1. KSnSb in R3m, #160: PBEsol cell volume per atom 35.9 Å³ per atom [experiment: KSnSb (P63mc): volume 35.89 Å³/atom (diffraction)]
2. Zn2Sn2BiP2As in C2: HSE06 (remark: doubtful: it includes the strain energy of another functional's geometry) ΔH_f -0.13 eV/atom
3. BaRhSi3 in I4mm: AM05 calculated E_gap 0.00 eV
4. ScInAlN3 in P3m1, #156, under uniaxial strain of -2.25% in the [1-100] direction: HSE06+BSE n_BSE(589 nm) 2.829
5. SbAsS2F2 in Pmn2_1, #31: LDA CBM effective mass 0.47 mₑ
6. SnPbGe7Si in Cm, #8: r2SCAN+SOC ΔH_f 0.09 eV/atom
7. ZnWO4 in P2/c, +2.4% uniaxial strain along [001], other dimensions held: r2SCAN calculated E_gap 3.31 eV
8. Rb2KCl3 in P-3m1: PET-MAD-S 1.6 (machine-learned potential) lowest zone-center optical phonon frequency (negative if imaginary) 58.61 cm⁻¹
9. K2HfH6 in P-62m, #189, (0001) in-plane biaxial strain of +1.5%: rSCAN cell volume per atom 12.7 Å³ per atom
10. Hf2VS3Te3 in P3m1, #156, constrained to the Hf2NbS3Te3 lattice: rVV10+SOC electronic density of states near the Fermi level (within about 0.2 eV) 0.480 states/eV per atom, largest atomic spin magnetic moment 1.437 μ_B, maximum absolute local orbital moment 0.029 μ_B
11. RbScTe2 in P6_3/mmc, #194: PBEsol Debye temperature Θ_D from the average sound velocity 203.6 K
12. ScTe in P63/mmc, -0.8% biaxial strain in the (0001) plane: r2SCAN out-of-plane strain normal to (0001) 0.845 %
13. Cd2Zn3O5 in Imm2, #44: r2SCAN cell volume per atom 13.4 Å³ per atom
14. BaGa in R-3m, #166, under uniaxial strain of +1.5% in the [11-20] direction: HSE06 strain energy 0.585 meV/atom, σ_uniaxial (tensile > 0) 0.700 GPa
15. RbKTl2BrCl3 in Pm, #6: PET-OMAD-S (machine-learned potential) ΔH_f -1.44 eV/atom
16. Ca2CdZnSe4 in R3m: DD-r2SCANH calculated E_gap 2.76 eV